Simulation summary

When Mn3PtNi4 (#139) is calculated with GGA-PBEsol, the a-axis lattice constant is 3.551 Å, the c-axis length is 14.33 Å, the mass density is 10.93 g/cm3 and the average nearest-neighbor distance is 2.452 Å.

When In6S7 (P21/m) (+0.8% uniaxial strain along [010]) is calculated with r²SCAN, the a-axis lattice constant is 9.158 Å, the lattice parameter b is 3.940 Å, the c-axis length is 17.32 Å, the mass density is 4.963 g/cm3, the average nearest-neighbor distance is 2.604 Å and the min. In–1NN distance is 2.526 Å. Measurements on In6S7 (P21/m) find a = 9.09, b = 3.887 Å (crystal structure determination, on the paper's own axes).

When BaSr2Hg4 (#71) is calculated with r²SCAN, the a-axis lattice constant is 4.313 Å, the lattice parameter b is 5.033 Å, the c-axis length is 21.31 Å, the mass density is 8.003 g/cm3 and the average nearest-neighbor distance is 3.172 Å.

When TiRu3Al5 (#44) (at a pressure of 10 GPa) is calculated with r²SCAN, the a-axis lattice constant is 4.106 Å, the lattice parameter b is 11.97 Å, the c-axis length is 5.745 Å, the mass density is 5.718 g/cm3, the average nearest-neighbor distance is 2.461 Å and the min. Ti–1NN distance is 2.439 Å.

We ran r²SCAN on TiPtSi2 (Pmmm) and found that its a-axis lattice constant is 3.525 Å, its lattice parameter b is 3.802 Å, its c-axis length is 4.220 Å, its mass density is 8.781 g/cm3, its average nearest-neighbor distance is 2.592 Å and its min. Ti–1NN distance is 2.592 Å.

When D022 NbPd3 (-3% biaxial strain parallel to (110)) is calculated with r²SCAN, the a-axis lattice constant is 3.906 Å, the c-axis length is 7.787 Å, the mass density is 11.54 g/cm3, the average nearest-neighbor distance is 2.679 Å, the min. Nb–1NN distance is 2.679 Å and the distance from niobium to the furthest atom in its first coordination sphere is 2.842 Å. When unstrained NbPd3 (I4/mmm) is measured, a = 3.87, c = 7.96 Å (diffraction).

We ran r²SCAN on CuMnO2 (#2) (-1% biaxial strain parallel to (001)) and found that its a-axis lattice constant is 2.849 Å, its lattice parameter b is 3.099 Å, its c-axis length is 5.912 Å, its mass density is 5.529 g/cm3, its average nearest-neighbor distance is 1.855 Å and its min. Mn–1NN distance is 1.918 Å. When CuMnO2 (triclinic distorted delafossite, C-1 setting, P-1) is measured, a = 5.575, b = 2.88, c = 5.893 Å (2 K, neutron powder diffraction, on the paper's own axes). When unstrained CuMnO2 (crednerite, C2/m) is measured, the density is 5.3 g/cm³.

We ran r²SCAN+rVV10 on SnPt2S4Se2 (P3m1) and found that its a-axis lattice constant is 3.642 Å, its c-axis length is 16.50 Å, its mass density is 6.969 g/cm3 and its average nearest-neighbor distance is 2.485 Å.

We ran r²SCAN on Cs2SnCl4I2 (#139) and found that its a-axis lattice constant is 8.017 Å, its c-axis length is 10.28 Å, its mass density is 3.922 g/cm3 and its average nearest-neighbor distance is 2.859 Å.

We ran HSE06 on RhSnTe (#14) (+3% biaxial strain parallel to (010)) and found that its a-axis lattice constant is 6.876 Å, its lattice parameter b is 6.502 Å, its c-axis length is 6.969 Å, its mass density is 8.376 g/cm3, its average nearest-neighbor distance is 2.633 Å and its min. Te–1NN distance is 2.684 Å.

When LiCuZnHfS4 (#16) (-2% [010] uniaxial strain) is calculated with HSE06, the a-axis lattice constant is 5.442 Å, the lattice parameter b is 5.402 Å, the c-axis length is 5.595 Å, the mass density is 4.468 g/cm3, the average nearest-neighbor distance is 2.360 Å and the min. Li–1NN distance is 2.392 Å.

When C16H4Cl4N4 (#2) (-0.5% biaxial strain parallel to (001)) is calculated with r²SCAN+D3(BJ), the a-axis lattice constant is 5.725 Å, the lattice parameter b is 6.095 Å, the c-axis length is 10.47 Å, the mass density is 1.870 g/cm3, the average nearest-neighbor distance is 1.318 Å and the min. N–1NN distance is 1.293 Å.

When orthorhombic PbO (at a pressure of 2 GPa) is calculated with r²SCAN+rVV10, the a-axis lattice constant is 5.742 Å, the lattice parameter b is 5.360 Å, the c-axis length is 4.708 Å, the mass density is 10.23 g/cm3, the average nearest-neighbor distance is 2.231 Å and the min. Pb–1NN distance is 2.231 Å. As measured, PbO (Pbcm) has a = 5.893, b = 5.49, c = 4.753 Å (diffraction, on the paper's own axes). As measured, PbO (massicot (β), Pbcm) at ambient pressure has a density of 9.56 g/cm³ (synthetic).

When Rb4Te3Se (Pm) (+3% biaxial strain in the (001) plane) is calculated with HSE06, the a-axis lattice constant is 6.146 Å, the lattice parameter b is 4.969 Å, the c-axis length is 10.82 Å, the mass density is 4.040 g/cm3, the average nearest-neighbor distance is 3.170 Å and the min. Rb–1NN distance is 3.503 Å.

When anticotunnite Mg2Si (+0.8% [001] uniaxial strain) is calculated with r²SCAN, the a-axis lattice constant is 6.987 Å, the lattice parameter b is 4.173 Å, the c-axis length is 8.044 Å, the mass density is 2.172 g/cm3, the average nearest-neighbor distance is 2.695 Å and the min. Si–1NN distance is 2.643 Å. When unstrained Mg2Si (Fm-3m) is measured, the density is 1.94 g/cm³ (300 K).

We ran HSE06+D3 on BTe3O3F15 (#176) (+1.5% biaxial strain parallel to (0001)) and found that its a-axis lattice constant is 9.304 Å, its c-axis length is 9.026 Å, its mass density is 3.566 g/cm3, its average nearest-neighbor distance is 1.747 Å, its min. Te–1NN distance is 1.830 Å and its distance from tellurium to the furthest atom in its first coordination sphere is 1.879 Å. Experiment gives unstrained BTe3O3F15 (P63/m) a = 9.218, c = 9.207 Å (diffraction).

We ran r²SCAN on Mo2IrCo2Pt3 (Pmm2) and found that its a-axis lattice constant is 2.704 Å, its lattice parameter b is 4.377 Å, its c-axis length is 9.633 Å, its mass density is 15.84 g/cm3 and its average nearest-neighbor distance is 2.682 Å.

We ran HSE06 on Cs3RbOI2 (#71) (+1% biaxial strain parallel to (001)) and found that its a-axis lattice constant is 5.793 Å, its lattice parameter b is 5.965 Å, its c-axis length is 19.04 Å, its mass density is 3.805 g/cm3, its average nearest-neighbor distance is 3.149 Å and its min. Rb–1NN distance is 2.897 Å.

We ran HSE06+D3 on C4H8N2O2Se (#2) and found that its a-axis lattice constant is 5.908 Å, its lattice parameter b is 7.141 Å, its c-axis length is 8.668 Å, its mass density is 1.927 g/cm3, its average nearest-neighbor distance is 1.168 Å and its min. Se–1NN distance is 1.890 Å.

When Hg2Zn5S4Se3 (#160) is calculated with HSE06, the a-axis lattice constant is 3.999 Å, the c-axis length is 69.60 Å, the mass density is 5.649 g/cm3 and the average nearest-neighbor distance is 2.430 Å.

We ran r²SCAN on NaAuTe2 (#12) (-1% biaxial strain parallel to (001)) and found that its a-axis lattice constant is 9.961 Å, its lattice parameter b is 4.049 Å, its mass density is 6.306 g/cm3, its average nearest-neighbor distance is 2.812 Å, its min. Au–1NN distance is 2.679 Å and its distance from gold to the furthest atom in its first coordination sphere is 2.679 Å.

When NbMo8 (I4/mmm) (+1% biaxial strain in the (001) plane) is calculated with r²SCAN, the a-axis lattice constant is 9.593 Å, the c-axis length is 3.146 Å, the mass density is 9.872 g/cm3, the average nearest-neighbor distance is 2.727 Å, the min. Mo–1NN distance is 2.701 Å and the distance from molybdenum to the furthest atom in its first coordination sphere is 2.781 Å.

We ran GGA-PBEsol on WPt2Co (#63) (at a pressure of 6 GPa) and found that its a-axis lattice constant is 5.304 Å, its lattice parameter b is 9.405 Å, its c-axis length is 4.359 Å, its mass density is 19.33 g/cm3, its average nearest-neighbor distance is 2.616 Å and its min. W–1NN distance is 2.616 Å.

We ran r²SCAN on Pd3Cu7 (#12) (-2.4% [001] uniaxial strain) and found that its a-axis lattice constant is 13.29 Å, its lattice parameter b is 3.807 Å, its c-axis length is 5.074 Å, its mass density is 10.18 g/cm3, its average nearest-neighbor distance is 2.523 Å and its min. Cu–1NN distance is 2.502 Å.